Simulation summary

Ag2MnGeSe4 (space group I-42m), at the lattice parameters of Ag2MnGeTe4 by DFT (PBEsol) -> net spin moment 0.62 μ_B/atom
MnVCS (space group P3m1) by DFT (PBEsol) -> DOS near E_F (about ±0.2 eV) 0.688 states/eV per atom, spin polarization near the Fermi level 17.80 %, maximum atom-resolved spin moment 2.000 Bohr magnetons
ZrMoN2 (space group P-3m1) by MACE-MPA-0 (machine-learned potential) -> atomic volume 11.4 Å³/atom
La3CeO4 (space group Amm2), under an applied pressure of 15 GPa by SevenNet-l3i5 (machine-learned potential) -> atomic volume 18.1 Å³/atom
MoSi2-type Hf2Cu (space group I4/mmm), on the lattice of Hf2Pd by DFT (PBEsol) (remark: without LO-TO splitting) -> highest Γ-point phonon frequency 157 cm-1
CoPd (space group P3m1) by SevenNet-0 (machine-learned potential) -> atomic volume 13.5 Å³/atom
α-Sn by r2SCAN meta-GGA -> DOS near E_F (about ±0.2 eV) 0.031 states/eV per atom, arithmetic mean of the Voigt and Reuss shear moduli 25.21 GPa, Young's modulus E in the Hill approximation 63.41 GPa, elastic stiffness constant C11 67.15 GPa, elastic stiffness constant C12 31.87 GPa, elastic stiffness constant C44 32.02 GPa [expt.: C11 69 GPa (gray tin, 300 K), C12 29.3 GPa (gray tin, 300 K), C44 36.2 GPa (inelastic neutron scattering); Sn (I41/amd): Young's modulus 50 GPa (293 K, annealed); Sn (tetragonal, I41/amd): shear modulus 18 GPa (298 K)]
Sc6InN7 (space group R-3m), +0.75% uniaxial strain parallel to [11-20] by DFT (PBE) -> strain energy 0.666 meV atom⁻¹, longitudinal stress in uniaxial tension (+) or compression (−) 2.594 GPa
TiVO4 (space group I-4m2), -1% (110) biaxial strain by DFT (PBE) -> net spin moment 0.16 μ_B/atom
In4Al2P3Sb3 (space group P3m1), +0.75% uniaxial strain along [0001] by MACE-MPA-0 (machine-learned potential) -> atomic volume 29.2 Å³/atom
ordered Ga0.5Al0.5P (space group P3m1) by DFT (PBEsol) (remark: without LO-TO splitting) -> highest Γ-point phonon frequency 436 cm-1
ordered W0.25Mo0.75Te2 (space group Pm) by PBE+D3(BJ) -> shortest Mo–neighbor distance in the first coordination shell 2.695 Å, longest center-to-vertex distance in the Mo coordination polyhedron 2.878 Å
Sn3Bi2 (space group P-3m1), on the lattice of Pb3Bi2 by DFT (PBE) -> mean distance to the closest neighbouring atom 3.278 Å, mean distance between the Sn site and its first-shell neighbors 3.338 Å
ordered W0.75Mo0.25N (space group Pmm2), +0.8% (100) biaxial strain by DFT (PBE) -> DOS near E_F (about ±0.2 eV) 0.522 states/eV per atom, strain energy 2.900 meV atom⁻¹, avg. in-plane stress (+ = tension) 5.548 GPa
Y2O2Se (space group P-3m1), -2% uniaxial strain parallel to [0001] by SevenNet-l3i5 (machine-learned potential) -> strain energy 3.046 meV atom⁻¹, longitudinal stress in uniaxial tension (+) or compression (−) -2.743 GPa
Mg2SiO4 (space group P-3m1) by rigid-ion Morse (force field) -> lowest q = 0 optical phonon frequency ν_opt (minus sign if imaginary) 110.6 cm-1
HfSiO4 (space group P-421m), at the lattice parameters of HfTiO4 by r2SCAN meta-GGA -> CBM effective mass 0.60 m0
WGeSiO6 (space group P2), +3% uniaxial strain parallel to [001] by DFT (PBE) -> strain energy 1.789 meV atom⁻¹, longitudinal stress in uniaxial tension (+) or compression (−) 1.358 GPa
BaPbTi2O6 (space group P4/mmm), at the lattice parameters of SrPbTi2O6 by DFT (PBEsol) -> mean distance to the closest neighbouring atom 2.117 Å, average distance from the Ba site to its 12 nearest neighbors 2.771 Å
ordered Hf0.5Zr0.5S1.5Se0.5 (space group P3m1), +1.2% (0001) biaxial strain by PBE+D3(BJ) -> strain energy 2.973 meV atom⁻¹, avg. in-plane stress (+ = tension) 1.817 GPa
hexagonal BN, +1.5% uniaxial strain parallel to [1-100] by GFN1-xTB (tight binding) -> atomic volume 9.3 Å³/atom [expt.: unstrained BN (P63/mmc): volume 9.04 Å³/atom (diffraction)]
ceria (CeO2) (space group Fm-3m), -1% biaxial strain in the (111) plane by DFT (PBEsol) -> strain energy 2.375 meV atom⁻¹, avg. in-plane stress (+ = tension) -2.700 GPa
Ga3CeO4 (space group Amm2), under an applied pressure of 15 GPa by DFT (PBE) -> net spin moment 0.08 μ_B/atom
CoPdNi2 (space group Pmm2) by DFT (PBEsol) -> lowest q = 0 optical phonon frequency ν_opt (minus sign if imaginary) 113.2 cm-1
λ-NdBO3, under an applied pressure of 3 GPa by DFT (PBEsol) -> unit-cell edge length a 5.519 Å, length of lattice vector b 4.982 Å, unit-cell parameter c 8.066 Å, crystal density 6.082 g cm⁻³, mean distance to the closest neighbouring atom 1.566 Å [expt.: NdBO3 (Pnma): a = 5.735, b = 5.056, c = 8.092 Å (diffraction, on the paper's own axes)]
PbCdSe2 (space group R3m) by DFT-LDA -> hole conductivity effective mass (directional harmonic mean) 0.684 m0
HfGeSi2O8 (space group I-4m2), -0.8% (001) biaxial strain by DFT (PBE) -> strain energy 1.281 meV atom⁻¹, avg. in-plane stress (+ = tension) -2.460 GPa
TiS (space group R-3m) by DFT (PBEsol) -> formation enthalpy -1.49 eV atom⁻¹ [expt.: TiS (P63/mmc): formation enthalpy -65 kcal/mol (298 K)]
AgNiO4 (space group Amm2) by PBE+rVV10L (remark: doubtful: it includes the strain energy of another functional's geometry) -> formation enthalpy -0.07 eV atom⁻¹
ordered Zr0.5Ti0.5O2 (space group I-4m2), +1% uniaxial strain parallel to [110] by rigid-ion Morse (force field) -> lowest q = 0 optical phonon frequency ν_opt (minus sign if imaginary) 204.5 cm-1
WTi3O8 (space group Cmmm) by MACE-MPA-0 (machine-learned potential) -> atomic volume 11.1 Å³/atom
Nb (space group Im-3m) by RPBE -> atomic volume 18.5 Å³/atom [expt.: volume 18.07 Å³/atom (diffraction)]